Calculations on LaMnSbO (P4/nmm) (on the lattice of LaZnSbO) with DFT-LDA yield a theoretical band-gap energy of 0.00 eV. Calculations on Al₆Ti₃Hf₃C₁₀ (P3̄m1) (same cell size and shape as Hf₃V₃Al₆C₁₀) with r²SCAN yield a density of states within about 0.4 eV of the Fermi energy of 0.109 states/eV per atom. With SCAN, we obtain for WNb₃S₈ (Imm2) (remark: doubtful: it includes the strain energy of another functional's geometry) an enthalpy of formation of -1.09 eV/atom. Calculations on Nd₂O₂Te (neodymium oxytelluride) (P3̄m1) with r2SCAN+D3(BJ) yield an enthalpy of formation of -3.16 eV/atom. Calculations on Al₅NP₄ (Imm2) (-0.8% uniaxial strain parallel to [010]) with GFN1-xTB (tight binding) yield a strain energy of 0.422 meV atom⁻¹ and a longitudinal stress in uniaxial tension (+) or compression (−) of -0.859 GPa. Experimentally, unstrained AuLuGe (P63mc) has a volume of 19.68 Å³/atom (diffraction). Calculations on AuLuGe (P6₃mc) (+1% uniaxial strain parallel to [0001]) with GGA-PBE yield a volume of 20.6 Å³ per atom. Calculations on AlInN₂ (P3m1) (same cell size and shape as ScAlN₂) with GGA-PBE yield a hole eff. mass (directional harmonic avg.) of 0.645 m_0. With r²SCAN, we obtain for YRu3SnSi (P-6m2) a density of states within about 0.2 eV of the Fermi energy of 0.697 states/eV per atom, a spin polarization near the Fermi level of -27.85 % and a largest on-site spin moment of 0.488 Bohr magnetons. Calculations on MoP (P63/mmc) (-1.5% uniaxial strain along [1-100]) with GGA-PBEsol yield a strain energy of 2.839 meV atom⁻¹ and a longitudinal stress in uniaxial tension (+) or compression (−) of -4.294 GPa. With HSE03, we obtain for Cd₄Mg₂Se₃Te₃ (P3m1) a theoretical Eg^dir of 1.169 eV. With DFT-LDA, we obtain for SiCO₄ (P2₁) a theoretical Eg^dir of 6.811 eV. With PET-OMat-S (machine-learned potential), we obtain for Sn₃Si₃C₂ (P3m1) a lowest optical-branch frequency at the BZ center (negative for an imaginary mode) of -28.51 1/cm.